[TPSS] LiRuN [P63mc] (remark: doubtful: the gap is so narrow that the bands may be inverted): hole conductivity effective mass (directional harmonic mean) = 0.628 m_e
[GFN1-xTB (tight binding)] 2H-WSe2 [P63/mmc], +2% uniaxial strain along [1-100]: hole conductivity effective mass (directional harmonic mean) = 0.717 m_e, strain energy E_s = 3.978 meV/atom, uniaxial normal stress (compression negative) = 3.299 GPa; vs measured: WSe2 (single layer, P63/mmc): hole mass = 0.54 m_e (monolayer, film, ARPES)
[r²SCAN] ottemannite tin sesquisulfide [Pnma, orthorhombic], +3% biaxial strain in the (010) plane, other dimensions held: hole conductivity effective mass (directional harmonic mean) = 0.869 m_e
[PBE+D3(BJ)] MgCdZn2Te4 [Cm], +2.25% biaxial strain in the (001) plane, other dimensions held: hole conductivity effective mass (directional harmonic mean) = 0.237 m_e, strain energy E_s = 9.552 meV/atom, average of the two in-plane principal stresses (tension taken as positive) = 2.111 GPa
[WC] ordered Hf0.75Zr0.25O2 [Pmm2, orthorhombic] (remark: doubtful): hole conductivity effective mass (directional harmonic mean) = 1.242 m_e
[rev-vdW-DF2] Hf1 O6 Pb2 Ti1 [I4mm, tetragonal]: hole conductivity effective mass (directional harmonic mean) = 0.484 m_e
[GGA-PBE] cubic calcium fluoride, +0.5% biaxial strain in the (001) plane (remark: doubtful): hole conductivity effective mass (directional harmonic mean) = 2.024 m_e
[GGA-PBEsol] Hf2 O6 Sn1 Sr1 [P4/mmm, tetragonal] (remark: doubtful): hole conductivity effective mass (directional harmonic mean) = 1.463 m_e
[GGA-PBE] HfSn2N4 [Pm] (remark: doubtful): hole conductivity effective mass (directional harmonic mean) = 1.608 m_e
[revPBE] spinel MgRh2O4 [Fd-3m]: hole conductivity effective mass (directional harmonic mean) = 2.743 m_e
[r2SCAN+rVV10] B6 N7 Sc1 [Fmm2, orthorhombic]: hole conductivity effective mass (directional harmonic mean) = 1.037 m_e
[GGA-PBE] ScInAl2O6 [R3], -3% biaxial strain in the (0001) plane, other dimensions held (remark: doubtful): hole conductivity effective mass (directional harmonic mean) = 1.826 m_e
[GGA-PBEsol] ordered Sn0.2Si0.8C [P3m1, trigonal], +3% uniaxial strain along [11-20]: hole conductivity effective mass (directional harmonic mean) = 0.594 m_e, strain energy E_s = 11.66 meV/atom, uniaxial normal stress (compression negative) = 10.76 GPa
[revTPSS] Ge1 O8 Si2 W1 [P3m1, trigonal]: hole conductivity effective mass (directional harmonic mean) = 2.208 m_e
[r²SCAN] HSnPO3, sheet, +1.5% uniaxial strain in its plane, at right angles to a shortest lattice vector: hole conductivity effective mass (directional harmonic mean) = 1.891 m_e, strain energy E_s = -0.110 meV/atom, uniaxial stress (tension positive) = 0.150 N/m
[GGA-PBEsol] As1 Li1 N4 Na1 P1 [I-4, tetragonal], -1.5% uniaxial strain along [001] (remark: doubtful): hole conductivity effective mass (directional harmonic mean) = 1.311 m_e